Computed values

With HSE06 hybrid DFT, we obtain for Ba2ZrTiO6 (space group P4/mmm) (-1.2% biaxial strain in the (001) plane) a theoretical direct band gap of 3.857 eV.

With HSE06 hybrid DFT, we obtain for a sheet of Hf2ZrTi2S10 (+1% uniaxial strain in its plane, at right angles to a shortest lattice vector) a theoretical direct band gap of 1.864 eV.

Calculations on Cd3ZnS3Se (space group R3m) (+1.6% biaxial strain in the (10-10) plane) with HSE06 hybrid DFT yield a theoretical direct band gap of 2.036 eV.

With DFT (PBE), we obtain for RbNbO3 (rubidium niobate) (space group P4mm) (on the lattice of KNbO3) a theoretical direct band gap of 2.388 eV.

Calculations on BaAl2ZrO6 (space group P4/mmm) with MS2 yield a theoretical direct band gap of 2.399 eV.

With GW (G0W0@LDA), we obtain for Mg2SSe (space group P3m1) (at 4 GPa) a theoretical direct band gap of 4.245 eV.

Calculations on MgCdAlGa3S8 (space group R3m) with PBE+D3(BJ) yield a theoretical direct band gap of 1.677 eV.

Calculations on 1T-hafnium diselenide (space group P-3m1) with DFT (PBEsol) yield a theoretical direct band gap of 1.309 eV. In experiments on it, the smallest direct gap is 2.02 eV (1T, reflectivity).

With HSE06@PBE, we obtain for Sr2Ta2O7 (strontium pyrotantalate) (space group Fd-3m) (on the lattice of Ca2Ta2O7) a theoretical direct band gap of 3.550 eV. Measurements on unstrained Sr2Ta2O7 (Cmcm) find a band gap of 4.6 eV (powder).

Calculations on InGaS2 (space group R3m) (on the lattice of InGaSe2) with r2SCAN+D3(BJ) yield a theoretical direct band gap of 0.838 eV.

Calculations on LuInGa2O6 (space group R3) with HSE06@PBE yield a theoretical direct band gap of 4.438 eV.

Calculations on Ag2InGaS4 (space group I-4) (+1.8% shear strain between [001] and [100]) with HSE06@PBE yield a theoretical direct band gap of 1.657 eV.